Bi2SnBa2 (space group Immm, #71) was studied in PBEsol, where its atomic volume equals 36.7 Å3/atom.

Within r2SCAN, MoTiGe4 (space group F222, #22) is found to have an atomic volume of 15.5 Å3/atom.

Within PET-OMAD-S (machine-learned potential), GaIn4AsSb4 (space group R3m, #160) is found to have an atomic volume of 32.1 Å3/atom.

Within PBEsol, LiPdSr2As2 (space group Amm2, #38) is found to have an atomic volume of 23.1 Å3/atom.

Within PBEsol, Al2Ga2SbP3 (space group Pm, #6) is found to have an atomic volume of 22.2 Å3/atom.

Within PET-OMAD-S (machine-learned potential), Ga5P2As2Sb (space group Cm, #8) is found to have an atomic volume of 22.6 Å3/atom.

Within HSE06, β-CdUO4 is found to have an atomic volume of 14.2 Å3/atom. When CdUO4 (Cmmm) is measured, the volume is 14.09 Å³/atom (diffraction).

Nb6Mo2CoNi3Cu4 (space group Fmm2) was studied in r2SCAN, where its atomic volume equals 14.4 Å3/atom.

Lu2S3O (space group Cm, #8) was studied in r2SCAN+D4, where its atomic volume equals 19.6 Å3/atom.

Within PBEsol, HfSb3 (space group Cmcm, #63) is found to have an atomic volume of 23.9 Å3/atom.

Within SevenNet-0 (machine-learned potential), BaIrPtS6 (space group P312) is found to have an atomic volume of 24.8 Å3/atom.

Zr3Hf3S2Se10 (space group Cm, #8) was studied in rev-vdW-DF2, where its atomic volume equals 24.6 Å3/atom.

Ta2Mo (space group P4/mmm) was studied in PBEsol, where its atomic volume equals 16.8 Å3/atom.

Zn2IrTi (space group F-43m, #216) was studied in r2SCAN, where its atomic volume equals 14.3 Å3/atom.

Within PET-OMAD-S (machine-learned potential), GaAg2AuLa4 (space group R-3m, #166) is found to have an atomic volume of 26.1 Å3/atom.

Within MACE-MPA-0 (machine-learned potential), lanthanum scandium oxide (LaScO3) (space group R3c, #161) is found to have an atomic volume of 13.6 Å3/atom. As measured, LaScO3 (Pnma) has a volume of 13.31 Å³/atom (diffraction).

Hf2ZrTiIr8Zn4 (space group Imm2) was studied in r2SCAN, where its atomic volume equals 15.2 Å3/atom.

Within rev-vdW-DF2, germanium(II) selenide (GeSe) (space group P3m1, #156) is found to have an atomic volume of 26.0 Å3/atom. In experiments on GeSe (Pnma), the volume is 22.91 Å³/atom (diffraction).

Within PET-OMat-S (machine-learned potential), In5PAs2Sb2 (space group Imm2) is found to have an atomic volume of 31.6 Å3/atom.

PdHfSb (space group P-62m, #189) was studied in r2SCAN, where its atomic volume equals 19.4 Å3/atom.

Zn2Mg6SeS5Te2 (space group Fmm2, #42) was studied in SevenNet-0 (machine-learned potential), where its atomic volume equals 25.2 Å3/atom.

Within r2SCAN, matlockite-type BaFCl (space group P4/nmm) is found to have an atomic volume of 23.3 Å3/atom. Experiment gives BaFCl (P4/nmm) a volume of 23.25 Å³/atom (diffraction).

In2Au4Sb (space group R-3m, #166) was studied in PBEsol, where its atomic volume equals 21.3 Å3/atom.

In2Rh4V3Nb (space group Amm2, #38) was studied in HSE06, where its atomic volume equals 15.2 Å3/atom.